Calculated properties

Within HSE06, the NbAgRb$_{2}$Se$_{4}$(100) surface (Fddd) (6.0 Å film) is found to have a theoretical smallest direct gap of 1.057 eV.

the Al$_{2}$GaAs$_{3}$(10$\bar{1}$0) surface (P6$_{3}$mc) (10.4 Å film) was studied in HSEsol, where its theoretical smallest direct gap equals 1.933 eV.

The (11$\bar{2}$0) surface of strontium zincate (SrZnO$_{2}$) (R$\bar{3}$m) (5.7 Å film) was studied in PBEsol, where its theoretical smallest direct gap equals 2.440 eV. Experimentally, SrZnO2 (Pnma) has a band gap of 3.95 eV (nanostructure, optical absorption edge).

Within r²SCAN, the (001) surface of CdHfF6 (Fm-3m) (4.2 Å film) is found to have a theoretical smallest direct gap of 5.019 eV.